Computed values

At the vdW-DF3-opt1 level, cinnabar-type HgSe shows a mean atomic volume of 26 Å^3/atom. Experiment gives HgSe (F-43m) a volume of 28.07 Å³/atom (diffraction).

According to BEEF-vdW, ordered HgBr1.5I0.5 (space group Cm, No. 8) (0.5 GPa) has a mean atomic volume of 39 Å^3/atom.

According to r²SCANh+SOC, RbAg2YCl6 (space group R-3) (on the lattice of KAg2YCl6) has a calculated bandgap energy of 4.6 eV.

At the DFT-r2SCAN level, PbIrNb (space group F-43m, No. 216) shows a wavenumber of the lowest-lying optical phonon at the Brillouin zone centre (negative if imaginary) of 156.8 cm⁻¹.

According to DFT-PBEsol, MoZr2B6 (space group P6/mmm, No. 191) has a calculated bandgap energy of 0.0 eV.

At the Stillinger-Weber (force field) level, ordered Cd0.6Zn0.4Te (space group R3m, No. 160) shows a wavenumber of the lowest-lying optical phonon at the Brillouin zone centre (negative if imaginary) of 29.28 cm⁻¹.

According to PBEsol+SOC, ZnAg3V2 (space group P4/mmm, No. 123) (at the lattice parameters of V2Pt3Zn) has an average DOS within approximately ±0.2 eV of the Fermi level of 0.957 states/eV per atom.

At the B3PW91 level, ScLaO3 (space group R-3, No. 148) shows a calculated bandgap energy of 5.9 eV. In the lab, ScLaO3 (Pnma) shows a band gap of 6.0 eV (onset of optical conductivity).

At the r²SCAN-L level, AgTaO3 (space group C2/m) shows a mean atomic volume of 14 Å^3/atom. Measurements on AgTaO3 (R3c) find a volume of 12.10 Å³/atom (diffraction).

According to DFT-PBEsol, Hf2CSb (space group P6_3/mmc, No. 194) has an average DOS within approximately ±0.2 eV of the Fermi level of 0.444 states/eV per atom, a polycrystalline shear modulus in the Voigt-Reuss-Hill approximation of 70.62 GPa, a VRH Young's modulus of 183.8 GPa, a C11 of 210.1 GPa, a C12 of 126.8 GPa and a C13 of 112.7 GPa.

According to DFT-r2SCAN, ScInZnSe3 (space group Cmcm) (+2% biaxial strain in the (010) plane, other dimensions held) (remark: without LO-TO splitting) has a top zone-centre optical mode of 255 cm⁻¹.

According to DFT-r2SCAN, Hg3Mg2OTe4 (space group R3m, No. 160) has a mean atomic volume of 31 Å^3/atom.

According to DFT (LDA), Sn2HgMgAs2P2 (space group C2, No. 5) (remark: doubtful: the gap is so narrow that the bands may be inverted) has a harmonic average of the effective mass of holes over crystal directions of 0.457 mₑ.

According to optB88-vdW, Cu4BaP2 (space group R-3m, No. 166) has a formation enthalpy of -0.4 eV atom⁻¹.

According to BEEF-vdW, In2Zn2NiPdTi2 (space group P-4m2, No. 115) (at the lattice parameters of Zr2PdNiZn2In2) has an average DOS within approximately ±0.2 eV of the Fermi level of 0.624 states/eV per atom.

At the DFT-HSE06 level, VGeS4 (space group I4_1md, No. 109) shows a calculated bandgap energy of 0.0 eV.

According to MACE-MPA-0 (machine-learned potential), ZrTaCGe (space group P-6m2, No. 187) (remark: without LO-TO splitting) has a top zone-centre optical mode of 507 cm⁻¹.

According to optB86b-vdW, LuAcNa2Se4 (space group P2/m, No. 10) has a mean atomic volume of 27 Å^3/atom.

According to DFT-PBEsol, MoTaAs2 (space group Imm2, No. 44) has a bulk elastic modulus of 197 GPa.

According to PET-OMat-S+D3(BJ) (machine-learned potential), ordered CdCl1.5Br0.5 (space group Pmm2, No. 25) has a mean atomic volume of 27 Å^3/atom.

At the DFT-r2SCAN level, MgCdZn3S5 (space group R3m) shows a calculated bandgap energy of 2.3 eV.

According to DFT (LDA), pyrite PtN2 has a calculated bandgap energy of 1.8 eV.

According to rVV10, Bi2OSe2 (space group C2/m, No. 12) has a formation enthalpy of -0.7 eV atom⁻¹.

At the DFT-HSE06 level, SnSi5 (space group I-4m2) shows a calculated smallest direct gap of 0.953 eV.

At the EAM (force field) level, MoZr3 (space group Immm, No. 71) (remark: without LO-TO splitting) shows a top zone-centre optical mode of 230 cm⁻¹.

According to DFT (LDA), ordered Ge0.625Si0.375 (space group Cm, No. 8) ((010) biaxial strain, ε = +1%) has an E_strain of 2.379 meV/atom and a mean biaxial stress (tension positive) of 1.798 GPa.

At the DFT-r2SCAN level, Ag2SnCl6 (space group R-3) (remark: without LO-TO splitting) shows a top zone-centre optical mode of 290 cm⁻¹.

According to DFT-HSE06, Zn2HgMg2Te5 (space group R3m, No. 160) (2 GPa) has a volume strain εV of -4.316 %.

According to DFT-r2SCAN, Mg2GeO4 (space group P-3m1, No. 164) has an average lattice thermal conductivity at 300 K of 7.041 W/mK, a basal-plane (⊥ c) lattice thermal conductivity at T = 300 K of 5.306 W/mK, a lattice thermal conductivity in the c direction at 300 K of 10.51 W/mK and a direction-averaged lattice contribution to the thermal conductivity at 300 K with every element isotopically pure of 7.208 W/mK.

According to DFT-HSE06, BiRh2Zr2Sb (space group P-4m2, No. 115) has a calculated bandgap energy of 1.4 eV.

At the DFT-PBEsol level, ordered Hf0.5Zr0.5O2 (space group I-4m2, No. 119) (remark: without LO-TO splitting) shows a top zone-centre optical mode of 638 cm⁻¹.

At the DFT-PBEsol level, Co5NbTi4 (space group P4/mmm, No. 123) (4.5 GPa) shows a calculated bandgap energy of 0.0 eV.